formula, space group, case, measured, method, calculated minimum vertical band gap [eV]
spinel zinc gallate, "Fd-3m, no. 227", +1.5% uniaxial strain parallel to [110], -, BEEF-vdW, 2.429
Rb2CsKAg4Se4, C2/m, on the lattice of Rb2CsKAg4Te4, -, r²SCAN, 0.471
platinum ditelluride (PtTe₂), "Fd-3m, no. 227", -, "PtTe2 (1T monolayer, P-3m1): band gap = 0.51 eV (monolayer, film, scanning tunneling spectroscopy)", HSE, 0.961
LiScSe₂, "P-3m1, no. 164", -, -, r2SCAN0, 3.969
InO, I4/mmm, -, -, revPBE0, 2.303
ZnAsSe₂S, "P-1, no. 2", in the ZnPSe₂S lattice, -, HSE06+D3(BJ), 2.074
Ba₃Sc₄O₉, "R-3, no. 148", -, -, RS-DDH, 5.856
GeSiO₄, "I4₁md, no. 109", -, -, HSE, 5.290
Li₂BaSnO₄, "I-42m, no. 121", in the Li₂BaGeO₄ lattice, -, DD-r2SCANH, 5.777
CaWO4, I41/a, -, -, LC-ωPBE+SOC, 11.35
Na₂Li₂CaP₂, "R-3m, no. 166", in the Na₂Li₂SrP₂ lattice, -, DD-RSH-CAM+SOC, 1.847
Te₄Sb₃AsCl₄, "Cm, no. 8", "(001) biaxial strain, ε = -3%", -, HLE17, 1.250